Formula; Space group; System; Functional; Remark; Result; lab value
tetragonal iridium palladium nickel germanide (IrPd₂NiGe₂); P4̄m2, tetragonal; uniaxial strain ∥ [100]: -2.4%; MACE-MPA-0 (machine-learned potential); -; "E(ε) − E(0) 1.283 meV/atom; σ (uniaxial, tension positive) -1.045 GPa"; -
orthorhombic ordered W₀.₂₅Mo₀.₇₅S₂; Imm2, orthorhombic; (010) plane strained biaxially by -2.25%, remaining dimensions unchanged; PBE+D3(BJ); -; "nearest-neighbor distance averaged over all atoms 2.385 Å; shortest center-to-vertex distance in the W coordination polyhedron 2.386 Å; largest W–ligand distance in the first coordination shell 2.390 Å"; -
trigonal ordered Ga₀.₅Al₀.₅N; P3m1, trigonal; -; GW (G0W0@PBE); -; computed smallest valence-to-conduction band gap at the same k-point 4.079 eV; -
iron monotelluride; -; free-standing 2D crystal; DFT (r2SCAN); doubtful; work function Φ 4.87 eV; -
MnSe2; Pa-3; -; DFT-PBEsol; -; cell volume per atom 16.2 Å^3/atom; -
trigonal CoAg₂Cu₅ intermetallic; P3m1, trigonal; -; EAM (force field); -; bulk elastic modulus 122 GPa; -
hexagonal ordered BiIn₀.₅Ga₀.₅O₃; P6̄m2, hexagonal; -; DFT-PBE; doubtful: it includes the strain energy of another functional's geometry; ΔEf -1.39 eV/atom; -
orthorhombic BAl₃Sb₂As₂; Amm2, orthorhombic; -; r²SCAN+D3(BJ); -; "GH 44.74 GPa; Young's modulus E in the Hill approximation 111.5 GPa; ν (Hill average) 0.246; empirically estimated Vickers hardness 6.755 GPa; longitudinal sound speed in the polycrystalline material 5.518 km/s"; -
trigonal cobalt nickel lead germanide (Co₂Ni₂PbGe); P3m1, trigonal; -; DFT-PBEsol; -; "unit-cell edge length a 4.022 Å; c lattice constant 5.553 Å; ρ 10.99 g/cm³; nearest-neighbor distance averaged over all atoms 2.380 Å; shortest center-to-vertex distance in the Ge coordination polyhedron 2.270 Å; largest Ge–ligand distance in the first coordination shell 2.440 Å"; -
ordered ZrPCl₀.₅Br₀.₅; -; free-standing 2D crystal, +1% in-plane biaxial strain; DFT (r2SCAN); doubtful; EA 3.93 eV; -
orthorhombic barium strontium titanium oxide (Ba₂SrTi₃O₉); Amm2, orthorhombic; -; TPSS; -; computed energy band gap 2.09 eV; -
monoclinic gold indium chloride (AuInCl₄); C2/m, monoclinic; -; PET-OMAD-S+D3(BJ) (machine-learned potential); -; ΔEf -0.70 eV/atom; -
Cd2SbCl; R-3m; on the lattice of Cd2AsCl; DFT-PBE; -; "DOS within ~0.2 eV of EF 0.292 states/eV per atom; mean carrier speed at the Fermi energy 7.098 10⁵ m/s"; -
rhombohedral scandium zinc indium oxide (ScZnInO₄); R3m, rhombohedral; uniaxial strain ∥ [112̄0]: -0.8%; DFT-PBEsol; -; "E(ε) − E(0) 0.380 meV/atom; σ (uniaxial, tension positive) -1.161 GPa"; -
trigonal tantalum niobium molybdenum phosphide (TaNbMoP₃); P3m1, trigonal; -; DFT-PBEsol; -; ρ0 × λ (∥ c) 22.12 10⁻¹⁶ Ω m²; -
monoclinic copper zinc oxide (CuZn₂O₃); Cm, monoclinic; -; DFT-PBEsol; -; ΔEf -1.11 eV/atom; -
orthorhombic Ca₃SiO; Imma, orthorhombic; (001)-plane biaxial strain: +1%; DFT-PBE; -; "unit-cell edge length a 6.740 Å; lattice parameter b 9.537 Å; c lattice constant 6.674 Å; ρ 2.544 g/cm³; nearest-neighbor distance averaged over all atoms 2.522 Å; shortest center-to-vertex distance in the Ca coordination polyhedron 2.382 Å"; Ca3SiO (Imma): a = 6.668, b = 9.43, c = 6.668 Å (single crystal, 295 K, single-crystal XRD, on the paper's own axes)
CdHgSe2; P-4m2; -0.5% biaxial strain in the (001) plane; DFT (r2SCAN); -; cell volume per atom 29.2 Å^3/atom; -
HfZrVN3; P3m1; -; r²SCAN+D3(BJ)-ATM; doubtful; DOS within ~0.2 eV of EF 0.485 states/eV per atom; -
trigonal ordered ZnSe₀.₅Te₀.₅; P3m1, trigonal; uniaxial strain ∥ [0001]: -3.6%; PBE+D3(BJ); -; hole eff. mass (directional harmonic avg.) 0.281 m0; -
BaNb5VO16; Amm2; -; DFT (r2SCAN); -; total magnetic moment per atom 0.00 μB per atom; -
monoclinic Co₅Pd₃ intermetallic; C2/m, monoclinic; uniaxially strained by -4.5% along [010], zero transverse strain; DFT-PBEsol; -; "nearest-neighbor distance averaged over all atoms 2.462 Å; shortest center-to-vertex distance in the Pd coordination polyhedron 2.481 Å; largest Pd–ligand distance in the first coordination shell 2.638 Å"; -
rutile titania; P4₂/mnm, tetragonal; (001)-plane biaxial strain: -0.75%; DFT-PBE; -; "hole eff. mass (directional harmonic avg.) 2.319 m0; E(ε) − E(0) 1.263 meV/atom; average in-plane stress (tensile positive) -2.563 GPa"; unstrained TiO2 (anatase, I41/amd): hole mass = 0.8 m_e (298 K)
rhombohedral Mg₅In intermetallic; R32, rhombohedral; -; WC; doubtful; DOS within ~0.2 eV of EF 0.428 states/eV per atom; -
trigonal AlBN₂; P3m1, trigonal; -; DFT-PBEsol; -; "unit-cell edge length a 2.851 Å; c lattice constant 4.669 Å; ρ 3.324 g/cm³; nearest-neighbor distance averaged over all atoms 1.641 Å; shortest center-to-vertex distance in the N coordination polyhedron 1.518 Å; largest N–ligand distance in the first coordination shell 1.891 Å"; -
cubic NbCd₃ intermetallic; Pm3̄m, cubic; -; DFT (r2SCAN); -; bulk elastic modulus 106 GPa; -
ZnCuSi2; Pmn21; on the lattice of CoCuSi2; DFT-PBE; -; DOS within ~0.2 eV of EF 0.332 states/eV per atom; -
SnGeSeTe; Pmn21; +0.75% uniaxial strain along [100]; HSE06@PBE; -; computed energy band gap 0.67 eV; -
SrZrO3; Pm-3m; at 20 GPa; DFT (r2SCAN); doubtful; hole eff. mass (directional harmonic avg.) 1.180 m0; -
orthorhombic ordered Hf₀.₇₅Zr₀.₂₅O₂; Pmm2, orthorhombic; -; DFT (LDA); -; computed energy band gap 4.30 eV; -
monoclinic copper gallium aluminum oxide (Cu₃Ga₂AlO₆); C2/m, monoclinic; -; DFT-PBE; -; lowest q = 0 optical phonon frequency ν_opt (minus sign if imaginary) 87.18 1/cm; -
monoclinic Tc₂N₃F₃; C2, monoclinic; -; DFT-PBE; doubtful; DOS within ~0.2 eV of EF 0.119 states/eV per atom; -